DFT results

Stillinger-Weber (force field) gives ordered Cd0.8Hg0.2S (space group Imm2) (+3% biaxial strain parallel to (001)) an average volume per atom of 25.8 Å3/atom.

PBE+D3(BJ) predicts that ordered W0.75Mo0.25SSe (space group P3m1) has an average volume per atom of 18.5 Å3/atom.

PET-OMAD-S (machine-learned potential) gives Ga1 Lu1 Sn1 (space group Imma) an average volume per atom of 22.1 Å3/atom.

MACE-MPA-0 (machine-learned potential) gives Cu3 Mn2 (space group I4/mmm) (-0.5% uniaxial deformation along [100]) an average volume per atom of 13.1 Å3/atom.

MACE-MPA-0 (machine-learned potential) gives Mo1 Nb1 (space group I41/amd) an average volume per atom of 16.8 Å3/atom.

PBE predicts that Ge1 O6 Zr2 (space group Immm) has an average volume per atom of 10.6 Å3/atom.

MACE-MPA-0+D3(BJ) (machine-learned potential) predicts that cubic PTO (space group Pm-3m) (external pressure of 5 GPa) has an average volume per atom of 12.0 Å3/atom. As measured, PbTiO3 (P4mm) at ambient pressure has a volume of 12.67 Å³/atom (158 K, diffraction).

PBEsol gives Cl6 Cs2 Pb1 Sn1 (space group P4/mmm) (external pressure of 8 GPa) an average volume per atom of 28.2 Å3/atom.

PET-MAD-S 1.6 (machine-learned potential) predicts that ordered W0.5Mo0.5 (space group Imma) has an average volume per atom of 15.9 Å3/atom.

PBE predicts that ordered Mg0.5Zn0.5Al2O4 (space group F-43m) (-1% uniaxial deformation along [001]) has an average volume per atom of 9.7 Å3/atom.

r2SCAN gives K4AgAuBi2 (space group C2/m) (+0.5% biaxial strain in the (100) plane) an average volume per atom of 35.6 Å3/atom.

PET-OMat-S (machine-learned potential) predicts that Hf1 N3 Ti1 Zr1 (space group P3m1) (+0.75% biaxial strain parallel to (0001)) has an average volume per atom of 11.3 Å3/atom.

LDA gives InGaSb2 (space group P3m1) (-2% biaxial strain in the (0001) plane) an average volume per atom of 29.8 Å3/atom.

SevenNet-0 (machine-learned potential) gives Cu2 O10 Se2 Tl1 (space group C2/m) (+1.5% biaxial strain parallel to (001)) (remark: doubtful: it relaxed to a cell whose proportions differ from the given one's by over 8%) an average volume per atom of 17.1 Å3/atom.

LDA predicts that Se5 Sn3 Te1 (space group P3m1) has an average volume per atom of 25.7 Å3/atom.

PET-MAD-S 1.6 (machine-learned potential) gives ordered MgSe0.25Te0.75 (space group P3m1) (-1% biaxial strain parallel to (0001)) an average volume per atom of 31.4 Å3/atom.

MACE-MPA-0 (machine-learned potential) gives ZrSi3O8 (space group P-4m2) (at 12 GPa) an average volume per atom of 9.8 Å3/atom.

rVV10 gives CdI2-type magnesium iodide an average volume per atom of 34.6 Å3/atom. As measured, it has a volume of 34.18 Å³/atom (150 K, diffraction).

PBEsol gives scheelite-type samarium arsenate an average volume per atom of 12.2 Å3/atom.

PBE predicts that h-BTO (+2% uniaxial deformation along [1-100]) has an average volume per atom of 13.6 Å3/atom. Experimentally, unstrained BaTiO3 (P63/mmc) has a volume of 13.21 Å³/atom (296 K, diffraction).

PBE+D3(BJ) gives NbSeTe (space group P-6m2) (P-6m2 order with 35% unlike pairs) an average volume per atom of 23.3 Å3/atom.

PBEsol predicts that Ca1 K1 Nb1 O6 Zr1 (space group F-43m) has an average volume per atom of 13.2 Å3/atom.

r2SCAN+D3(BJ) predicts that Hf4ZrS2Se8 (space group P3m1) has an average volume per atom of 24.7 Å3/atom.

PBEsol gives Cd2Al3GaS8 (space group C2) (+4.5% biaxial strain in the (010) plane) an average volume per atom of 22.7 Å3/atom.